IrCuIn₂ (space group #123) was studied in PET-OMAD-S (machine-learned potential), where its atomic volume equals 17 A^3/atom.

BeZn₂S₃ (space group #156) was studied in DFT-LDA, where its atomic volume equals 17 A^3/atom.

Within DFT (PBEsol), zinc-blende HgSe (space group F-43m) is found to have an atomic volume of 29 A^3/atom. As measured, it has a volume of 28.07 Å³/atom (diffraction).

antifluorite Rb₂S was studied in DFT (PBEsol), where its atomic volume equals 38 A^3/atom. Experimentally, it has a volume of 37.31 Å³/atom (diffraction).

breithauptite (NiSb) was studied in DFT (PBEsol), where its atomic volume equals 17 A^3/atom. When NiSb (P63/mmc) is measured, the volume is 17.28 Å³/atom (diffraction).

InCu2Sb (space group P-6m2) was studied in DFT (PBE), where its atomic volume equals 19 A^3/atom.

InGaN₂ (space group #160) was studied in DFT (PBEsol), where its atomic volume equals 13 A^3/atom.

Within DFT (PBEsol), rock-salt LaP (space group Fm-3m) is found to have an atomic volume of 27 A^3/atom. As measured, it has a volume of 27.34 Å³/atom (diffraction).

zinc blende ZnS (space group #216) was studied in DFT-LDA, where its atomic volume equals 19 A^3/atom. Experimentally, it has a volume of 20.51 Å³/atom (diffraction).

Within r2SCAN meta-GGA, ZrSiC₂ (space group #156) (-1.2% axial strain in the [112̄0] direction) is found to have an atomic volume of 13 A^3/atom.

GaAl₃As₄ (space group #215) was studied in GFN1-xTB (tight binding), where its atomic volume equals 22 A^3/atom.

CaC₂-I (+0.5% axial strain in the [110] direction) was studied in r2SCAN meta-GGA, where its atomic volume equals 16 A^3/atom. In the lab, unstrained CaC2 (P-1) shows a volume of 16.32 Å³/atom (diffraction).

Within DFT (PBEsol), NiB (space group Pnma) is found to have an atomic volume of 8 A^3/atom. In experiments on NiB (Cmcm), the volume is 8.02 Å³/atom (diffraction).

Ca₂N (space group #166) (-1.5% biaxial strain parallel to (0001)) was studied in DFT (PBEsol), where its atomic volume equals 23 A^3/atom. In the lab, unstrained Ca2N (R-3m) shows a volume of 24.02 Å³/atom (298 K, diffraction).

anatase TiO₂ (space group #141) was studied in GFN1-xTB (tight binding), where its atomic volume equals 10 A^3/atom. When TiO2 (I41/amd) is measured, the volume is 11.36 Å³/atom (diffraction).

Within DFT (PBEsol), HgCdSe₂ (space group #160) is found to have an atomic volume of 29 A^3/atom.

Within DFT-LDA, NiCuAl₂ (space group #123) is found to have an atomic volume of 12 A^3/atom.

rock salt TiN (P = 2.5 GPa) was studied in DFT (PBEsol), where its atomic volume equals 9 A^3/atom. When TiN (Fm-3m) at ambient pressure is measured, the volume is 9.51 Å³/atom (diffraction).

L12 TiPd3 (space group Pm-3m) was studied in LAK, where its atomic volume equals 16 A^3/atom. When it is measured, the volume is 13.94 Å³/atom (diffraction).

TiCuAl₂ (space group #123) was studied in PW91, where its atomic volume equals 15 A^3/atom.

AgCd (space group #221) was studied in DFT (PBEsol), where its atomic volume equals 18 A^3/atom. When it is measured, the volume is 18.46 Å³/atom (diffraction).

SiC7 (space group P-43m) was studied in DFT (PBEsol), where its atomic volume equals 7 A^3/atom.

Within DFT (PBE), magnesite (MgCO₃) (space group #167) is found to have an atomic volume of 10 A^3/atom. In the lab, it shows a volume of 9.31 Å³/atom (297 K, diffraction).

cubic SrCl₂ (+1% biaxial strain parallel to (001)) was studied in DFT-LDA, where its atomic volume equals 27 A^3/atom. In the lab, unstrained SrCl2 (Fm-3m) shows a volume of 28.23 Å³/atom (diffraction).

MgCdSe2 (space group P3m1) was studied in PET-MAD-S 1.6+D3(BJ) (machine-learned potential), where its atomic volume equals 27 A^3/atom.

Ti2CSn MAX phase (space group P63/mmc) (+2% uniaxial strain along [0001]) was studied in DFT-LDA, where its atomic volume equals 14 A^3/atom.

HfTiSi (space group F-43m) was studied in DFT-LDA (remark: doubtful), where its atomic volume equals 19 A^3/atom.

Within PET-MAD-S 1.6 (machine-learned potential), HgGaO₂ (space group #194) is found to have an atomic volume of 13 A^3/atom.

Within DFT (PBEsol), Pt₂Ga₃ (space group #164) is found to have an atomic volume of 16 A^3/atom. Experimentally, it has a volume of 15.95 Å³/atom (diffraction).

Al₂PSb (space group #115) (+0.75% axial strain in the [001] direction) was studied in PET-OMAD-S (machine-learned potential), where its atomic volume equals 24 A^3/atom.

Within SCAN, fcc Al is found to have an atomic volume of 16 A^3/atom. Experiment gives it a volume of 16.41 Å³/atom (diffraction).

Within DFT (PBE), bcc K (-1.6% biaxial strain parallel to (110)) is found to have an atomic volume of 63 A^3/atom. In the lab, unstrained K (Im-3m) shows a volume of 72.23 Å³/atom (78 K, diffraction).